Simulation summary

SnSi4C5 [Imm2], -4.5% biaxial strain in the (001) plane, other dimensions held
functional: PBE
mean distance to the nearest neighbour: 1.859 Å
shortest distance from Sn to its first shell of neighbours: 2.073 Å
longest distance from Sn to its first shell of neighbours: 2.102 Å

Ba2HfTaO6 [P4/mmm], -3.6% uniaxial strain along [001], other dimensions held
functional: r2SCAN
remark: doubtful: the k-mesh, or the interpolation on it, may be too coarse
density of states within about 0.2 eV of the Fermi level: 0.191 states/eV per atom

Ga7As6Sb [#160]
functional: PET-OMAD-S (machine-learned potential)
remark: without LO-TO splitting
highest zone-center phonon: 263 cm-1

LuRh2 Laves phase
functional: PBE
volume: 17.5 Å³/atom
measured: volume = 17.04 Å³/atom (diffraction)

ordered ZnS0.25Se0.25Te0.5 [#156]
functional: Stillinger-Weber (force field)
elastic constant C44: 27.33 GPa
Poisson's ratio (Hill average): 0.324
longitudinal speed of sound in a polycrystal: 5.013 km/s
transverse speed of sound in a polycrystal: 2.556 km/s
elastic Debye temperature: 291.9 K

Cs3Cl2I [#187]
functional: PBE
formation energy: -1.84 eV/atom

InLi3Se2 [#67]
functional: PBEsol
longest distance from Li to its first shell of neighbours: 2.615 Å

La3YO4Cl4 [#107]
functional: PBE
density: 5.106 g/cm³
mean distance to the nearest neighbour: 2.592 Å
lattice constant a: 5.766 Å
lattice constant c: 13.92 Å
mean distance from the Y site to its 4 nearest neighbours: 2.252 Å

CaMgCd2Cl8 [#10], under +3.38% shear between [010] and [100]
functional: optB88-vdW
calculated band gap: 3.73 eV

germanium dibromide, atomically thin sheet
functional: PBEsol
electron affinity: 4.16 eV

L12 YIn3
functional: LDA
volume: 23.0 Å³/atom
measured: volume = 24.33 Å³/atom (diffraction)

SnSi5 [P3m1], on the lattice of GeSi5
functional: GFN1-xTB (tight binding)
elastic constant C44: 25.68 GPa

HfW2TiO8 [P2/m], +2.4% biaxial strain in the (001) plane, other dimensions held
functional: PBEsol
density of states within about 0.4 eV of the Fermi level: 0.577 states/eV per atom
energy relative to the unstrained cell: 19.82 meV/atom
mean in-plane stress, positive in tension: 11.35 GPa

Bi4O4TeSe [#65]
functional: r2SCAN
formation energy: -1.02 eV/atom

RuCo2PtAl4 [#65]
functional: PBEsol
formation energy: -0.76 eV/atom

bismuth sulfobromide, atomically thin sheet
functional: PW91
hole mass (harmonic mean over directions): 0.864 m_e

YPbPS [#123]
functional: MACE-MPA-0 (machine-learned potential)
remark: without LO-TO splitting
highest zone-center phonon: 205 cm-1

VAlO3 [#148]
functional: PBE
density of states within about 0.2 eV of the Fermi level: 0.509 states/eV per atom
spin polarisation near the Fermi level: 99.99 %
largest spin moment on one atom: 1.616 μB

CoNiGeSi [Pmm2]
functional: PBEsol
lattice constant a: 2.969 Å
lattice constant b: 3.348 Å
lattice constant c: 4.754 Å
density: 7.674 g/cm³
mean distance to the nearest neighbour: 2.351 Å
shortest distance from Ni to its first shell of neighbours: 2.374 Å

Rb2Pd3Se4 [#70], ε_biax = -0.75% in the (001) plane
functional: PBEsol
lattice constant a: 6.301 Å
lattice constant b: 11.00 Å
density: 5.695 g/cm³
mean distance to the nearest neighbour: 2.709 Å
shortest distance from Se to its first shell of neighbours: 2.451 Å
longest distance from Se to its first shell of neighbours: 2.458 Å
measured: Rb2Pd3Se4 (Fddd): a = 11.076 Å (Guinier X-ray powder diffraction, on the paper's own axes)

Li2NbBiO6 [#146], ε_biax = +2.4% in the (0001) plane
functional: PBE
calculated smallest direct gap: 1.448 eV

C15 ZrV2 [Fd-3m]
functional: r2SCAN
volume: 16.5 Å³/atom
measured: volume = 17.01 Å³/atom (diffraction)

Al3AsSb2 [I-4m2]
functional: SCAN
electron effective mass: 0.17 m_e

CdSnS2 [#123]
functional: PBEsol
density of states within about 0.2 eV of the Fermi level: 0.188 states/eV per atom

FeCoGeSi [#4]
functional: PET-OMat-S (machine-learned potential)
remark: without LO-TO splitting
highest zone-center phonon: 418 cm-1

Ni2Pt2GeSi3 [Pm], -0.8% uniaxial strain along [010]
functional: MACE-MPA-0 (machine-learned potential)
energy relative to the unstrained cell: 0.256 meV/atom
uniaxial stress, positive in tension: -0.721 GPa

ordered Zr0.75Hf0.25O2 [#166], under 10 GPa pressure
functional: PBEsol
volume: 10.4 Å³/atom

Ag2PbPI [#156]
functional: rev-vdW-DF2
elastic constant C13: 29.23 GPa
elastic constant C33: 56.94 GPa
elastic constant C44: 15.70 GPa
Poisson's ratio (Hill average): 0.332
longitudinal speed of sound in a polycrystal: 2.919 km/s
transverse speed of sound in a polycrystal: 1.463 km/s

Sr2ScTaO6 [#15]
functional: SevenNet-l3i5+D3(BJ) (machine-learned potential)
formation energy: -3.30 eV/atom

AlB2Sb3 [#63]
functional: LDA
calculated band gap: 0.00 eV

MgZn3O4 [Pm]
functional: PBEsol
electron effective mass: 0.20 m_e

auricupride (AuCu3), ε_biax = -1.6% in the (001) plane
functional: r2SCAN
density: 12.46 g/cm³
mean distance to the nearest neighbour: 2.601 Å
shortest distance from Au to its first shell of neighbours: 2.601 Å
longest distance from Au to its first shell of neighbours: 2.651 Å
strain normal to the (001) plane: 2.191 %